r²SCAN run on Cu2O (Pn-3m), +1.2% biaxial strain in the (110) plane finished: m_h* (harmonic average over directions) = 0.434 m_0, strain-induced change in total energy = 0.560 meV/atom, average in-plane normal stress (+ tensile, − compressive) = 0.550 GPa [expt.: unstrained Cu2O (cuprite, Pn-3m): hole mass = 0.58 m_e]
PBEsol+D3(BJ) run on CaH2O2 (P-3m1) finished: electron effective mass m* = 0.47 m_0
PET-OMat-S (machine-learned potential) run on NaCl-type HgS finished: elastic-constant Debye temperature T_D = 187.0 K [expt.: HgS (phase not stated): Debye temperature = 152 K (calorimetric, extrapolated to 0 K)]
GGA-PBE run on PbBi (C2/m), uniaxial [100] strain of -1% finished: mean atomic volume = 35 A^3/atom
GGA-PBE run on spinel Ge3N4 finished: enthalpy of formation = 0.1 eV/atom [expt.: Ge3N4 (phase not stated): formation enthalpy = -15.1 kcal/mol (298 K)]
MACE-MPA-0 (machine-learned potential) run on ordered W0.5Mo0.5O3 (P4mm), P = 1.5 GPa finished: mean atomic volume = 14 A^3/atom
optB88-vdW run on h-BN (P63/mmc), shear strain of +0.75% between the [11-20] and [1-100] directions finished: electron effective mass m* = 0.55 m_0
HSE03 run on LiScFe2O4 (P4/mmm) finished: calculated energy band gap = 0.0 eV
r2SCAN+D3(BJ) run on Bi4Ge (I4/mmm) (remark: doubtful: it includes the strain energy of another functional's geometry) finished: enthalpy of formation = 0.3 eV/atom
GGA-PBE run on LuScO3 (P3m1), in the unit cell of LaScO3 finished: calculated lowest direct bandgap = 3.612 eV
GGA-PBEsol run on CsCl-type NiAl finished: mean atomic volume = 12 A^3/atom [expt.: volume = 11.96 Å³/atom (diffraction)]
revPBE run on IrCo2Ni (R-3m), in the unit cell of FeCo2Ni finished: density of states N(E) averaged over approximately E_F ± 0.2 eV = 1.329 states/eV per atom, avg. Fermi velocity v_F = 2.950 10⁵ m/s, spin polarization P close to the Fermi level = -33.76 %, maximum site-projected spin moment = 1.647 μ_B
GGA-PBEsol run on CaMgW2O8 (I-4) finished: mean atomic volume = 12 A^3/atom
MACE-MPA-0 (machine-learned potential) run on TiBiFe2O6 (R3) (remark: not the ground state) finished: mean atomic volume = 12 A^3/atom
SCAN run on Zr3NbN4 (Pm-3m) (remark: doubtful: it includes the strain energy of another functional's geometry) finished: enthalpy of formation = -1.7 eV/atom
LDA run on B20-type MnGe (remark: doubtful: it includes the strain energy of another functional's geometry) finished: enthalpy of formation = -0.1 eV/atom
GGA-PBE run on LaScAl2O6 (P4/mmm) finished: mean atomic volume = 10 A^3/atom
GGA-PBE run on Sn6S3Se2Te (P4/mmm) finished: mean atomic volume = 27 A^3/atom
GGA-PBEsol run on beta-quartz SiO2, +2% biaxial strain in (10-10), no Poisson relaxation finished: electron effective mass m* = 0.51 m_0 [expt.: SiO2 (amorphous): electron mass = 0.5 m_e (film, tunnelling effective mass, thermally grown thin oxide, Fowler-Nordheim tunnelling)]
PET-OMat-S (machine-learned potential) run on ordered Al0.5Ga0.5As (P3m1) finished: mean atomic volume = 24 A^3/atom
SCAN run on ReC2 (P63/mmc) finished: density of states N(E) averaged over approximately E_F ± 0.2 eV = 0.372 states/eV per atom
PBE+D3(BJ) run on γ-CuCl, ε_biax = +1.5% in the (110) plane finished: lowest q = 0 optical phonon frequency ν_opt (minus sign if imaginary) = 147.1 1/cm
LDA run on ordered W0.5Mo0.5STe (P-6m2), uniaxial [0001] strain of +1% finished: mean atomic volume = 20 A^3/atom
rSCAN run on A15 V3Ga (Pm-3n) finished: mean atomic volume = 13 A^3/atom